{"compound": "Na2PtI6", "space_group": "R-3", "system": "+3% uniaxial strain along [11-20]", "method": "PET-OMat-S+D3(BJ) (machine-learned potential)", "remark": "without LO-TO splitting", "highest Γ-point phonon frequency [cm^-1]": 173}
{"compound": "SbSeI", "space_group": "P3m1", "method": "r²SCAN+D3(BJ)", "remark": "without LO-TO splitting", "highest Γ-point phonon frequency [cm^-1]": 199, "experiment": "SbSeI (Pnma): highest zone-centre phonon 207 cm⁻¹ (film, Raman)"}
{"compound": "Hf2W3Pt", "space_group": "R-3m", "method": "r2SCAN meta-GGA", "remark": "without LO-TO splitting", "highest Γ-point phonon frequency [cm^-1]": 253}
{"compound": "Zn5S2Se3", "space_group": "Imm2", "system": "+1.2% uniaxial strain along [010]", "method": "r2SCAN meta-GGA", "remark": "without LO-TO splitting", "highest Γ-point phonon frequency [cm^-1]": 323}